Computed values

Formula  Symmetry  Case  Method  Remark  Magnetic moment [μB/atom]  experimental value
orthorhombic FeScNa₂F₇  Imma, orthorhombic  -  PBE+U  -  0.00  -
Ce2Zn17  R-3m  -  PBEsol  -  0.08  -
Sr2NiAlO5  Ima2  -  PBE+U  -  0.11  -
cubic Ru₂MnGe  Fm3̄m, cubic  -  r2SCAN  not the ground state  0.77  -
V₂Se₃Te  -  2D sheet, under an in-plane biaxial strain of +1.2%  PBE  -  0.33  -
trigonal SnVS₄  P3m1, trigonal  (0001) in-plane biaxial strain of -2.25%, no out-of-plane cell relaxation  PBE+D3(BJ)  -  0.17  -
GdAuSn  F-43m  on the lattice of ScAuSn  HSE06  -  2.34  -
B2 iron rhodium  Pm3̄m, cubic  (001) in-plane biaxial strain of -3%  PBE  -  2.08  unstrained FeRh (CsCl-type, Pm-3m): saturation moment per atom = 1.85 μB (polycrystal, 52.0 at.% Rh; high-temperature ferromagnetic phase, extrapolated to 0 K, magnetization)
cubic Pd₂PtFe  Fm3̄m, cubic  -  rSCAN  -  1.03  -
Cs3CrGe2O7  C2/c  -  r2SCAN  -  0.00  -
orthorhombic TaTiO₄  Cmmm, orthorhombic  ε_[010] = -1%, uniaxial  PBE  -  0.12  -
orthorhombic LiAsVO₄  Cmcm, orthorhombic  -  r2SCAN  -  0.00  -
monoclinic NbRuSr₂O₆  C2/m, monoclinic  (001) in-plane biaxial strain of +1.6%  RPBE  -  0.10  -
bcc elemental iron  -  -  revPBE  -  2.23  saturation moment per atom = 2.22 μB (from saturation magnetisation)
monoclinic chromium phosphorus tetrasulfide (CrPS₄)  C2/m, monoclinic  -  r2SCAN+rVV10  -  0.50  -
CaMn2Pb2  I4/mmm  spins ferromagnetic  WC  -  1.51  -
hexagonal VMoS₂Se₂  P6̄m2, hexagonal  (0001) in-plane biaxial strain of +1.5%  LDA  -  0.02  -
cubic VNdO₃  Pm3̄m, cubic  at 6 GPa  r2SCAN+rVV10  -  1.00  -
monoclinic CoLiSi₂O₆  Cc, monoclinic  -  PBE+U  -  0.40  -
monoclinic sodium manganese(III) oxide (NaMnO₂)  C2/m, monoclinic  fixed NaNiO₂ cell  HSE06  -  1.00  -
orthorhombic Nb₂FeAlBa₄O₁₂  Amm2, orthorhombic  ε_[010] = +3%, uniaxial  HSE06  -  0.25  -
orthorhombic NiPtCo₃Fe₅  Amm2, orthorhombic  -  PBE  -  1.88  -
tetragonal Ni₆FeMn  P4/mmm, tetragonal  -  PBEsol  -  1.20  -
orthorhombic NbRuO₄  Cmmm, orthorhombic  ε_[100] = +1.6%, uniaxial  rSCAN  -  0.21  -
rhombohedral chromic bromide  -  (0001) in-plane biaxial strain of -1.5%, no out-of-plane cell relaxation  vdW-DF-C09  -  0.75  unstrained CrBr3 (R-3): saturation moment per atom = 0.75 μB (extrapolated to 0 K)
tetragonal cadmium manganite (CdMn₂O₄)  I4₁/a, tetragonal  -  LDA  not the ground state  1.14  -
FePd  P-6m2  -  revTPSS  -  1.58  Fe0.5Pd0.5 (alloy, Fm-3m): saturation moment per atom = 1.586 μB
MgCoGeO4  Pnma  -  r2SCAN  -  0.00  -
orthorhombic Ni₂CoFeB₂  Fmm2, orthorhombic  -  PBE  -  0.46  -
cubic Pd₆FeMn  Fm3̄m, cubic  -  r2SCAN  -  1.18  -
L10 FeNi  P4/mmm, tetragonal  P4/mmm starting geometry  PBEsol  -  1.58  Fe0.5Ni0.5 (alloy, Fm-3m): saturation moment per atom = 1.56 μB (single crystal, 300 K, disordered, volume magnetization)
rhombohedral Pd₄MnMgLi₂  R3̄m, rhombohedral  -  SCAN  -  0.57  -